Simulation summary

Crystal	Space group	Case	Method	Remark	Result	experiment
Ni1 Pd2	#62	double counting: fixed, bands: pbesol, kelvin: 300	PBEsol+DMFT at 300 K with a fixed double counting	-	relative DMFT spectral weight of the magnetic ions at the poorer gap edge (taken as 0 for no gap or a gap set by a wide band) 0.00 %	-
Mo1 S4 Sb1	#2	-	r2SCAN+rVV10	-	E_form -0.5 eV/atom	-
CuCoO(AsO4)	C2/m	-	r2SCAN+U+rVV10	-	mean atomic volume 12 Å³/atom	-
Ge1 O2 Ti2	#71	-	r2SCAN	-	E_form -2.1 eV/atom	-
Au2 Ra1 S2	#141	(105) surface	r2SCAN	-	surface energy 0.5 J m-2	-
Mg1 Na1 O6 Sc1 W1	#146	-	r2SCAN	-	bulk modulus 134 GPa	-
Bi1 Cu1 O6 V1	#162	-	r2SCAN+rVV10	-	density ρ 6.57 g/cm³; decomposition energy (negative if stable) 191 meV/atom; E_coh per atom 4.64 eV/atom; density of states at the Fermi level 0.09 per eV per atom	-
Ge2 Mg1 Se5	#4	-	r2SCAN+rVV10	-	E_form -0.6 eV/atom	-
VOBr (vanadium(III) oxybromide)	#59	-	r2SCAN+rVV10	-	bulk modulus 44 GPa	-
B22 Ir2 Os3 V9	#187	(10-17) surface	r2SCAN	-	surface energy 3.2 J m-2	-
C4 Co1	#69	-	r2SCAN+rVV10	the magnetic order is undecided	maximum on-site magnetic moment 0.86 Bohr magnetons; Js 0.22 T; absolute value of the spin polarization at EF 1 %; magnetic energy difference ΔE = E_other − EFM (lowest-energy other order) 0.0 meV per magnetic atom	-
Sb1 Sn2 Tl1	#59	(001) surface	r2SCAN+rVV10	-	surface energy 0.5 J m-2	-
2H-tungsten disulfide	-	-	HSE06	-	computed minimum direct band gap 2.24 eV; computed fundamental gap including spin–orbit effects 1.52 eV	smallest direct gap 1.97 eV (spectroscopic ellipsometry), band gap 1.35 eV (2H, single crystal, 300 K, indirect, optical absorption)
Cs2Pt (cesium platinide)	#164	(0001) surface	r2SCAN	-	surface energy 0.0 J m-2	-
Nb1 O5 V1	#12	-	DD-r2SCANH with spin-orbit coupling	-	difference between the lowest direct and fundamental band gaps (E_dir − Eg) in DD-r2SCANH 0.06 eV	-
Bi2CuO4	I4/mmm	-	HSE06	-	mean atomic volume 14 Å³/atom	Bi2CuO4 (P4/ncc): volume 14.90 Å³/atom (diffraction)